Simulation summary

SSe₃Y₄ (Pm3̄m) by PBEsol+SOC => theoretical band gap 0.0 eV
IrRh₆Sc (Fm3̄m) by WC => theoretical band gap 0.0 eV
AlGaO₂S₂Zn (C2), +2% biaxial strain parallel to (001), zero out-of-plane strain by DFT-PBEsol => energy difference ΔE with respect to the unstrained lattice 7.367 meV atom⁻¹, average in-plane stress (tensile positive) 3.453 GPa
beta-cristobalite O₂Si (I4̄2d) by non-SCC DFTB (tight binding) (remark: without LO-TO splitting) => highest Γ-point phonon frequency 1173 cm^-1; vs experiment: O2Si (rutile (stishovite), P42/mnm): highest zone-centre phonon 967 cm⁻¹ (Raman scattering)
HgZn3SeTe3 (P3m1) by DFT-HSE06 => mean atomic volume 29 Å³/atom
BeCa₃N₂O (P4/mmm), in the Sr₃BeN₂O lattice by MACE-MPA-0 (machine-learned potential) => frequency of the lowest Γ-point optical mode (negative values denote imaginary frequencies) -42.48 cm^-1
Cl₂INa (P6₃/mmc) by DFT-PBEsol (remark: without LO-TO splitting) => highest Γ-point phonon frequency 291 cm^-1
RuPtO4 (Cmmm) by PBEsol+DMFT => highest long-lived on-site d-electron moment in the paramagnetic (PM) phase 1.280 μB, maximum instantaneous local moment of a d shell 1.854 μB
LuNbO₄ (Pban) by BLYP+U => me* 3.53 m₀
Al₄C₂SSe (I4̄) by HSE12s => theoretical band gap 2.3 eV
NaO (P6₃/mmc) by DFT-PBEsol (remark: without LO-TO splitting) => highest Γ-point phonon frequency 783 cm^-1; vs experiment: NaO (P-62m): highest zone-centre phonon 793 cm⁻¹ (powder, Raman spectroscopy)
BaSb₂Sr₂ (P3̄m1) by revPBE0 => theoretical Eg^dir 2.764 eV